Calculated properties

cubic aluminum antimonide; GW (G₀W₀@PBE); calculated smallest direct gap: 1.960 eV [observed: smallest direct gap 2.15 eV]
Cu3NbTe2S2 in Cmm2; MACE-MPA-0+D3(BJ) (machine-learned potential); shear modulus (Hill average): 26.37 GPa; Young's modulus (Hill average): 65.54 GPa; Poisson's ratio (Hill average): 0.243; longitudinal speed of sound in a polycrystal: 3.735 km/s; transverse speed of sound in a polycrystal: 2.177 km/s; elastic Debye temperature: 254.7 K
ordered W0.25Mo0.75N in P63mc, under biaxial strain of -2% in the (0001) plane; DFT-r2SCAN; calculated band gap: 0.00 eV
ordered Mg0.375Zn0.625O in Cm, under biaxial strain of -2.25% in the (100) plane; DFT-PBEsol; longest distance from Zn to its first shell of neighbours: 1.975 Å; strain normal to the (100) plane: 2.329 %
Pb2NbSnO6 in P4/mmm; DFT-PBEsol; energy of formation: -1.73 eV per atom
SnReS2Se2 in P3m1, -3% uniaxial strain along [11-20]; PBE+D3(BJ); volume: 20.8 Å³ per atom
InGaPAs in R3m, under biaxial strain of +1.5% in the (0001) plane; GFN1-xTB (tight binding) (remark: without LO-TO splitting); top optical phonon: 315 cm⁻¹
In3AlP2N2 in Ima2; DFT-PBE; density: 4.925 g/cm³; mean distance to the nearest neighbour: 2.174 Å; lattice constant a: 7.591 Å; lattice constant b: 7.590 Å; lattice constant c: 10.80 Å
PtPdGe2 in Pmc21; rSCAN; energy of formation: -0.45 eV per atom
NaCl-type potassium bromide, at p = 2 GPa; DFT (LDA); volume: 29.7 Å³ per atom [observed: KBr (Fm-3m) at ambient pressure: volume 35.94 Å³/atom (diffraction)]
ordered Mg0.125Zn0.875O in Pm, -1.6% [010] uniaxial strain; DFT-PBE; volume: 12.2 Å³ per atom
GeSi7 in Cmm2, at 1.5 GPa; PET-OMAD-S (machine-learned potential) (remark: without LO-TO splitting); top optical phonon: 518 cm⁻¹